We ran DFT-PBEsol on Ge3Si3N8 (space group P-6) (+3% (0001) biaxial strain) and found that its lattice parameter a is 8.068 Å, its c-axis lattice parameter is 2.961 Å, its density ρ is 4.120 g/cc, its ⟨d_NN⟩ is 1.792 Å, its d_min(Si–first shell) is 1.768 Å and its maximum first-shell bond length around silicon is 1.779 Å.

We ran DFT (r2SCAN) on WSn2SiO8 (space group R3m) (at 2 GPa) and found that its lattice parameter a is 5.759 Å, its c-axis lattice parameter is 32.28 Å, its density ρ is 3.102 g/cc, its ⟨d_NN⟩ is 1.746 Å, its d_min(Si–first shell) is 1.585 Å and its maximum first-shell bond length around silicon is 1.620 Å.

In the lab, PbTiO3 (I4/m) shows a = 12.385, c = 3.82 Å (293 K, diffraction). In the lab, PbTiO3 (P4mm) shows a density of 7.9 g/cm³ (single crystal). We ran DFT (r2SCAN) on pre-perovskite PbTiO3 (space group I4/m) and found that its lattice parameter a is 12.47 Å, its c-axis lattice parameter is 3.790 Å, its density ρ is 6.832 g/cc, its ⟨d_NN⟩ is 1.918 Å, its d_min(Ti–first shell) is 1.774 Å and its maximum first-shell bond length around titanium is 1.957 Å.

When Al2GaInO6 (space group Cm) is calculated with DFT-PBE, the lattice parameter a is 12.49 Å, the unit-cell edge length b is 3.095 Å, the c-axis lattice parameter is 5.947 Å, the density ρ is 4.963 g/cc, the ⟨d_NN⟩ is 1.866 Å and the angle between the a and c axes of the conventional cell is 103.2 °.

We ran DFT-PBE on InSc4N5 (space group C2/m) (+0.8% (001) biaxial strain) and found that its lattice parameter a is 10.75 Å, its unit-cell edge length b is 3.256 Å, its c-axis lattice parameter is 7.880 Å, its density ρ is 5.059 g/cc, its ⟨d_NN⟩ is 2.235 Å and its d_min(N–first shell) is 2.208 Å.

In experiments on unstrained AgNaO (I4/mmm), a = 9.52, c = 4.617 Å (diffraction). We ran DFT-PBE on AgNaO (space group I4/mmm) (-1% strain applied along the [001] axis) and found that its lattice parameter a is 9.575 Å, its c-axis lattice parameter is 4.646 Å, its density ρ is 4.580 g/cc, its ⟨d_NN⟩ is 2.169 Å, its d_min(Na–first shell) is 2.343 Å and its maximum first-shell bond length around sodium is 2.400 Å.

We ran DFT-PBE on GaIn2As3 (space group P3m1) and found that its lattice parameter a is 4.275 Å, its c-axis lattice parameter is 10.50 Å, its density ρ is 5.239 g/cc and its ⟨d_NN⟩ is 2.583 Å.

We ran DFT-PBEsol on GeSi7 (space group R3m) (-1.6% (0001) biaxial strain) and found that its lattice parameter a is 3.799 Å, its c-axis lattice parameter is 38.06 Å, its density ρ is 2.819 g/cc, its ⟨d_NN⟩ is 2.338 Å, its d_min(Si–first shell) is 2.334 Å and its maximum first-shell bond length around silicon is 2.394 Å.

When Co2PtCu4 (space group R3m) is calculated with DFT-PBEsol, the lattice parameter a is 2.578 Å, the c-axis lattice parameter is 43.26 Å, the density ρ is 11.35 g/cc, the ⟨d_NN⟩ is 2.508 Å, the d_min(Co–first shell) is 2.488 Å and the maximum first-shell bond length around cobalt is 2.607 Å.

When unstrained SnZnCu2Se4 (stannite, I-42m) is measured, a = 5.681, c = 11.34 Å (300 K) and the density is 5.67 g/cm³ (298 K). When stannite SnZnCu2Se4 (-1.6% (001) biaxial strain) is calculated with DFT-PBEsol, the lattice parameter a is 5.574 Å, the c-axis lattice parameter is 11.56 Å, the density ρ is 5.797 g/cc, the ⟨d_NN⟩ is 2.413 Å, the d_min(Zn–first shell) is 2.447 Å and the maximum first-shell bond length around zinc is 2.447 Å.

When TiCr2Ge6 (space group C222) (-3% biaxial strain in the (001) plane) is calculated with DFT-PBE, the lattice parameter a is 4.682 Å, the unit-cell edge length b is 8.063 Å, the c-axis lattice parameter is 6.763 Å, the density ρ is 7.644 g/cc, the ⟨d_NN⟩ is 2.593 Å and the d_min(Ge–first shell) is 2.569 Å.

We ran PBE+D3(BJ) on Ga4TeSe2S (space group R3m) (-2.25% strain applied along the [11-20] axis) and found that its lattice parameter a is 3.807 Å, its c-axis lattice parameter is 47.74 Å, its density ρ is 5.029 g/cc, its ⟨d_NN⟩ is 2.456 Å, its d_min(S–first shell) is 2.394 Å and its maximum first-shell bond length around sulfur is 2.419 Å.

As measured, unstrained TaKO3 (perovskite type, Pm-3m) has a density of 7.013 g/cm³ (X-ray cell volume). As measured, unstrained TaKO3 (perovskite, Pm-3m) has a = 3.989 Å. We ran DFT-PBE on cubic TaKO3 (-1.5% strain applied along the [111] axis) and found that its lattice parameter a is 4.020 Å, its density ρ is 6.854 g/cc, its ⟨d_NN⟩ is 2.173 Å, its d_min(O–first shell) is 2.010 Å, its maximum first-shell bond length around oxygen is 2.010 Å and its average strain perpendicular to the loading direction is 0.424 %.

As measured, unstrained GeFe2O4 (Fd-3m) has a = 8.405 Å (8 K, synchrotron X-ray powder diffraction). As measured, unstrained GeFe2O4 (spinel, Fd-3m) has a density of 5.51 g/cm³ (X-ray density, natural brunogeierite). When GeFe2O4 (space group Fd-3m) (-0.75% biaxial strain in the (111) plane) is calculated with DFT-PBEsol, the lattice parameter a is 8.331 Å, the density ρ is 5.707 g/cc, the ⟨d_NN⟩ is 1.873 Å, the d_min(O–first shell) is 1.785 Å and the maximum first-shell bond length around oxygen is 1.786 Å.

Experiment gives K2SnCl6 (K2PtCl6 type, Fm-3m) at ambient pressure a = 9.98 Å. Experiment gives K2SnCl6 (cubic, Fm-3m) at ambient pressure a density of 2.71 g/cm³. When K2SnCl6 (space group Fm-3m) (at 1 GPa) is calculated with DFT-PBEsol, the lattice parameter a is 9.742 Å, the density ρ is 2.942 g/cc, the ⟨d_NN⟩ is 2.654 Å and the mean distance between the tin site and the 6 closest atoms is 2.429 Å.

We ran DFT-PBE on MgZn5O6 (space group P3m1) (-1% biaxial strain in the (0001) plane) and found that its lattice parameter a is 3.258 Å, its c-axis lattice parameter is 15.97 Å, its density ρ is 5.058 g/cc, its ⟨d_NN⟩ is 1.992 Å, its d_min(O–first shell) is 1.975 Å and its maximum first-shell bond length around oxygen is 2.008 Å.

As measured, Sb2Te3 (rhombohedral, R-3m) has a density of 6.52 g/cm³ (298 K). We ran PBE+D3(BJ) on Sb2Te3 (space group Pnma) and found that its lattice parameter a is 12.49 Å, its unit-cell edge length b is 4.217 Å, its c-axis lattice parameter is 12.02 Å, its density ρ is 6.572 g/cc, its ⟨d_NN⟩ is 2.911 Å and its d_min(Te–first shell) is 2.855 Å.

When In4P2AsSb (space group Pmm2) (+0.75% strain applied along the [010] axis) is calculated with DFT-PBE, the lattice parameter a is 4.408 Å, the unit-cell edge length b is 4.371 Å, the c-axis lattice parameter is 12.32 Å, the density ρ is 5.021 g/cc, the ⟨d_NN⟩ is 2.658 Å and the d_min(Sb–first shell) is 2.814 Å.

When Ni2CaK3F9 (space group P4/mmm) is calculated with PBE+U, the lattice parameter a is 4.236 Å and the c-axis lattice parameter is 12.50 Å.

We ran DFT-PBEsol on ZnCdCaSb2 (space group P3m1) (-1% (0001) biaxial strain) and found that its lattice parameter a is 4.477 Å, its c-axis lattice parameter is 7.495 Å, its density ρ is 5.889 g/cc, its ⟨d_NN⟩ is 2.833 Å, its d_min(Ca–first shell) is 3.153 Å and its maximum first-shell bond length around calcium is 3.187 Å.

We ran PBE+U on NiAgCs2F6 (space group R-3m) and found that its lattice parameter a is 6.313 Å and its c-axis lattice parameter is 31.05 Å.

We ran DFT (LDA) on NiPdGe2 (space group P2_1/m) (-3% (001) biaxial strain) and found that its lattice parameter a is 5.342 Å, its unit-cell edge length b is 3.363 Å, its c-axis lattice parameter is 6.178 Å, its density ρ is 9.288 g/cc, its ⟨d_NN⟩ is 2.355 Å and its d_min(Ni–first shell) is 2.299 Å.

We ran DFT (r2SCAN) on Al5P4As (space group I-4) (-1.2% strain applied along the [001] axis) and found that its lattice parameter a is 8.751 Å, its c-axis lattice parameter is 5.442 Å, its density ρ is 2.659 g/cc, its ⟨d_NN⟩ is 2.375 Å, its d_min(Al–first shell) is 2.367 Å and its maximum first-shell bond length around aluminum is 2.440 Å.

When Sn2GeC (space group P-4m2) (at 2 GPa) is calculated with DFT-PBE, the lattice parameter a is 3.927 Å, the c-axis lattice parameter is 5.700 Å, the density ρ is 6.085 g/cc, the ⟨d_NN⟩ is 2.362 Å, the d_min(Ge–first shell) is 2.578 Å and the maximum first-shell bond length around germanium is 2.578 Å.